Relaxed structures from a DFT study of AlAs (F-43m) with Zn on 6.25% of the Al sites (1.4×10²¹ cm⁻³); periodic array of neutral dopants, at the undoped r2SCAN lattice

They can include metastable forms, forms that only their symmetry keeps from distorting, and reference structures, such as a clean host or a free molecule. Many lattices were held, and may come from another functional.

A doped cell (Al15ZnAs16), relaxed in r2SCAN on the undoped crystal's lattice:
{"group": "I-43m", "cell": {"a": 11.357}, "sites": [["Al", "6b", 0, 0, 0.5], ["Al", "24g", 0.0014, 0.2494, 0.2494], ["As", "8c", 0.1247, 0.1247, 0.1247], ["As", "24g", 0.1247, 0.1247, 0.6255], ["Zn", "2a", 0, 0, 0]]}
